Computed values

r2SCAN predicts that ZrTi3Si4 (Cmc21) (+3% biaxial strain in the (100) plane) has a volume of 16 Å³ per atom.

PBE gives Ge7Si (No. 35) ((001) in-plane biaxial strain of +2%) a strain energy of 8.317 meV atom⁻¹ and a mean in-plane normal stress in the tension-positive convention of 2.731 GPa.

PBE gives HfSi2O6 (No. 5) (in the GeSi2O6 lattice) an electron effective mass of 0.52 m_0.

r2SCAN+rVV10 gives NbW2MoSe8 (P-6m2) (on the lattice of NbW2MoS8) an average nearest-neighbor distance of 2.510 Å and a Se-site bond length averaged over the 3 nearest neighbours of 2.510 Å.

rSCAN gives InAgO (No. 67) an average DOS within approximately ±0.4 eV of the Fermi level of 0.132 states/eV per atom.

PBEsol predicts that Al5Co2MnPtNi (No. 6) has a spin polarisation in the vicinity of the Fermi level of -7.03 % and a maximum atom-resolved spin moment of 1.145 Bohr magnetons.

PBE gives tantalum nitride (TaN) (No. 194) (remark: without LO-TO splitting) a highest Γ-point phonon frequency of 651 cm^-1.

LDA gives CsCl-type TlI (Pm-3m) a Debye characteristic temperature from elastic data of 122.7 K. In experiments on TlI (Cmcm), the Debye temperature is 103 K (polycrystal, calorimetric, specific heat at 1.7-20 K).

PBE gives cubic calcium titanate (relaxed from Pm-3m) a calculated energy band gap of 1.9 eV. Experimentally, CaTiO3 (Pnma) has a band gap of 3.5 eV (powder).

r2SCAN predicts that Sn2PtS3Se3 (No. 8) has a calculated energy band gap of 1.2 eV.

r2SCAN gives Pb5C3Ge2 (No. 156) (at 1.5 GPa) a volume of 23 Å³ per atom.

PBEsol predicts that sodium phosphide (Na3P) (No. 225) has a lowest ω_opt(Γ) (< 0 if imaginary) of 112.2 cm^-1.

PBE predicts that Mg3FePt2 (No. 227) has a volume of 17 Å³ per atom.

HSE06@PBE gives a freestanding sheet of SnSSe (remark: doubtful) an electron affinity of 4.9 eV.

PBEsol+D3 predicts that Ca2MgCdN2I2 (Cmm2) has a volume of 25 Å³ per atom.

MACE-MPA-0 (machine-learned potential) gives a freestanding sheet of PtSSe (isotropic in-plane strain of +1.5%) a strain energy of 4.658 meV atom⁻¹ and a mean in-plane 2D stress (positive = tensile) of 1.292 N/m.